{"compound": "Ba2AuP", "space_group": "Fm-3m", "system": "(111)-plane biaxial strain: +1.5%", "method": "DFT (r2SCAN)", "volume per atom [Å3/atom]": 31}
{"compound": "La2OS2", "space_group": "P4/nmm", "method": "rVV10", "volume per atom [Å3/atom]": 25}
{"compound": "Ti2Pd3Ag", "space_group": "P4mm", "method": "DFT-PBEsol", "volume per atom [Å3/atom]": 15}
{"compound": "Au2In3Sb", "space_group": "R3m", "method": "DFT-PBEsol", "volume per atom [Å3/atom]": 24}
{"compound": "In2SnGeTe6", "space_group": "P31m", "method": "BEEF-vdW", "volume per atom [Å3/atom]": 36}
{"compound": "Hf3WCN3", "space_group": "Amm2", "method": "r2SCAN+D3(BJ)-ATM", "volume per atom [Å3/atom]": 11}
{"compound": "GeSn9", "space_group": "R3m", "system": "+3% biaxial strain in the (0001) plane", "method": "DFT (LDA)", "volume per atom [Å3/atom]": 33}
{"compound": "Ca4P2HI", "space_group": "R-3m", "method": "DFT-PBEsol", "volume per atom [Å3/atom]": 25}
{"compound": "SnGe2", "space_group": "Imm2", "method": "DFT (r2SCAN)", "volume per atom [Å3/atom]": 27}
{"compound": "TaSn", "space_group": "P213", "method": "LAK", "volume per atom [Å3/atom]": 21}
{"compound": "KBa2BiO", "space_group": "P4/mmm", "method": "hybrid DFT (HSE06)", "volume per atom [Å3/atom]": 31}
{"compound": "Sc2HfIr2", "space_group": "P-3m1", "method": "hybrid DFT (HSE06)", "volume per atom [Å3/atom]": 20}
{"compound": "SrN3Cl", "space_group": "P21/m", "method": "PET-MAD-S 1.6+D3(BJ) (machine-learned potential)", "volume per atom [Å3/atom]": 17}
{"compound": "GaSe", "space_group": "C2/m", "method": "rVV10", "remark": "doubtful: it relaxed to a cell whose proportions differ from the given one's by over 8%", "volume per atom [Å3/atom]": 26, "experiment": "GaSe (P63/mmc): volume = 24.24 Å³/atom (diffraction)"}
{"compound": "BaSr2CaSe4", "space_group": "P2/m", "method": "r2SCAN+D3(BJ)-ATM", "volume per atom [Å3/atom]": 31}
{"compound": "YAl2Ge2", "space_group": "P-3m1", "method": "r2SCAN+rVV10", "volume per atom [Å3/atom]": 20, "experiment": "volume = 20.52 Å³/atom (diffraction)"}
{"compound": "MgZnAl", "space_group": "F-43m", "method": "AM05", "volume per atom [Å3/atom]": 19}
{"compound": "Si2GeSn", "space_group": "P3m1", "system": "at a pressure of 1.5 GPa", "method": "DFT (r2SCAN)", "volume per atom [Å3/atom]": 24}
{"compound": "SnPbGe2Si8", "space_group": "P1", "system": "(010)-plane biaxial strain: +2.4%", "method": "DFT (LDA)", "volume per atom [Å3/atom]": 23}
{"compound": "TiVMoIr", "space_group": "F-43m", "method": "DFT (LDA)", "volume per atom [Å3/atom]": 14}
{"compound": "InPS3Se", "space_group": "P1", "system": "+1.5% uniaxial strain along [001]", "method": "N12", "volume per atom [Å3/atom]": 26}
{"compound": "AgCu5", "space_group": "P4/mmm", "system": "at a pressure of 5 GPa", "method": "hybrid DFT (HSE06)", "volume per atom [Å3/atom]": 13}
{"compound": "CeCo2P2", "space_group": "I4/mmm", "method": "DFT-PBEsol", "volume per atom [Å3/atom]": 14}
{"compound": "rock-salt CaSe", "space_group": "Fm-3m", "system": "+1.5% uniaxial strain along [111]", "method": "DFT (LDA)", "volume per atom [Å3/atom]": 25}